{"formula": "Bi2Sb2SeTe5", "sg": "Cm", "xc": "PBE+D3(BJ)", "volume [Å³ per atom]": 31.7}
{"formula": "AlNbSe2Te2", "sg": "P-6m2", "xc": "r2SCAN meta-GGA", "calculated band gap Eg [eV]": 0.00}
{"formula": "HfSnSe4", "sg": "R-3m", "xc": "DFT (PBE)", "ΔHf [eV/atom]": -0.60}
{"formula": "LaLuSe3", "sg": "P21/m", "xc": "MACE-MPA-0+D3(BJ) (machine-learned potential)", "remark": "doubtful: it relaxed to a cell whose proportions differ from the given one's by over 8%", "ΔHf [eV/atom]": -1.93}
{"formula": "Ga3Sc2AlPN5", "sg": "P3", "case": "+1.5% biaxial strain in the (11-20) plane", "xc": "DFT (PBEsol)", "calculated band gap Eg [eV]": 2.28}
{"formula": "KFeF3", "sg": "P4/mmm", "case": "at 1.5 GPa", "experiment": "KFeF3 (Pm-3m) at ambient pressure: volume = 13.98 Å³/atom (diffraction)", "xc": "r2SCAN meta-GGA", "volume [Å³ per atom]": 13.4}
{"formula": "Li4Na2HgPb", "sg": "P4/mmm", "xc": "PET-OMAD-S (machine-learned potential)", "volume [Å³ per atom]": 20.4}
{"formula": "CoPtSi4", "sg": "I4_1/amd", "xc": "MACE-MPA-0 (machine-learned potential)", "remark": "without LO-TO splitting", "top zone-centre optical mode [cm⁻¹]": 365}
{"formula": "Co2AgCu", "sg": "P2/m", "case": "+2.25% biaxial strain in the (001) plane", "xc": "DFT (PBEsol)", "a-axis lattice constant [Å]": 4.486, "unit-cell parameter b [Å]": 2.649, "unit-cell edge length c [Å]": 4.504, "crystal density [g/cm^3]": 9.472, "mean NN distance [Å]": 2.605, "d_min(Cu–first shell) [Å]": 2.605}
{"formula": "In4As2NSb", "sg": "Pm", "xc": "PET-OMat-S (machine-learned potential)", "ΔHf [eV/atom]": 0.00}
{"formula": "K2AgSbBr6", "sg": "Fm-3m", "case": "at 3 GPa", "xc": "DFT-LDA", "volume [Å³ per atom]": 29.9}
{"formula": "hexagonal close-packed Ir", "xc": "DFT (PBE)", "lowest optical phonon frequency at Γ (imaginary shown as negative) [cm⁻¹]": 118.8}
{"formula": "Ta2NbC3", "sg": "C2/c", "xc": "PET-OMat-S (machine-learned potential)", "isotropic aggregate VS [km/s]": 3.793, "Debye temperature derived from elastic moduli [K]": 559.5}
{"formula": "M'-YTaO4", "experiment": "optical gap = 5.1 eV (at an unstated temperature, from absorption and luminescence, on a powder)", "xc": "optB88-vdW", "calculated band gap Eg [eV]": 4.06}
{"formula": "ZrWSi2", "sg": "Pmmm", "case": "at 3 GPa", "xc": "PET-OMat-S (machine-learned potential)", "volume [Å³ per atom]": 16.0}
{"formula": "GeSb2Se4", "sg": "I-4m2", "xc": "rev-vdW-DF2", "ΔHf [eV/atom]": -0.16}
{"formula": "BAl2As3", "sg": "P3m1", "xc": "PET-MAD-S 1.6 (machine-learned potential)", "bulk modulus [GPa]": 82}
{"formula": "Al6InN7", "sg": "R-3m", "case": "at 6 GPa", "xc": "DFT (PBEsol)", "directional harmonic mean hole mass ⟨1/mh*⟩⁻¹ [mₑ]": 0.702}
{"formula": "Sc3Fe20B6", "sg": "Fm-3m", "xc": "DFT (PBE)", "a-axis lattice constant [Å]": 10.79}
{"formula": "gamma′-Cu3Al", "xc": "DFT (PBEsol)", "density of states N(E) averaged over approximately EF ± 0.2 eV [states/eV per atom]": 0.316}
{"formula": "La2Mn3Ge2Si4", "sg": "Cmcm", "xc": "DFT (PBE)", "calculated lowest unoccupied minus highest occupied band energy on the Brillouin-zone sampling grid (can exceed the band gap, 0 if smaller than 0.1 eV) [eV]": 0.00}
{"formula": "TiRe12Mn4Ru12", "sg": "I-43m", "xc": "DFT (PBE)", "largest atomic spin magnetic moment [μB]": 3.450}
{"formula": "LaLuO3", "sg": "P3m1", "case": "+6.75% shear strain between [0001] and [1-100]", "xc": "CHGNet 0.3.0 (machine-learned potential)", "strain energy [meV/atom]": 9.889, "shearing stress [GPa]": 2.726}
{"formula": "ScGe2GaTe5", "sg": "P3m1", "xc": "DFT (PBE)", "remark": "doubtful: it includes the strain energy of another functional's geometry", "ΔHf [eV/atom]": -0.41}
{"formula": "Cd2SeTe", "sg": "R3m", "case": "-1.2% biaxial strain in the (0001) plane", "xc": "DFT (PBEsol)", "volume [Å³ per atom]": 30.7}
{"formula": "In3PAsSb", "sg": "P3m1", "xc": "DFT-LDA", "volume [Å³ per atom]": 28.5}
{"formula": "zinc-blende SiGe", "sg": "F-43m", "xc": "PBEsol0", "calculated lowest direct bandgap [eV]": 2.945}
{"formula": "Li9Si4", "sg": "P6_3/mmc", "xc": "MACE-MPA-0 (machine-learned potential)", "volume [Å³ per atom]": 15.2}
{"formula": "B5AlN3Sb3", "sg": "Pm", "xc": "DFT (PBE)", "crystal density [g/cm^3]": 4.420, "mean NN distance [Å]": 1.795, "a-axis lattice constant [Å]": 6.911, "unit-cell parameter b [Å]": 2.873, "unit-cell edge length c [Å]": 9.652, "interaxial angle β in the conventional cell [°]": 106.8}
{"formula": "PdS2", "case": "sheet", "xc": "GLLB-SC", "me* [mₑ]": 0.61}
{"formula": "BeMg3O4", "sg": "Cm", "xc": "DFT (PBE)", "calculated band gap Eg [eV]": 3.74}
{"formula": "Si3GeO8", "sg": "P2", "xc": "LAK", "me* [mₑ]": 0.43}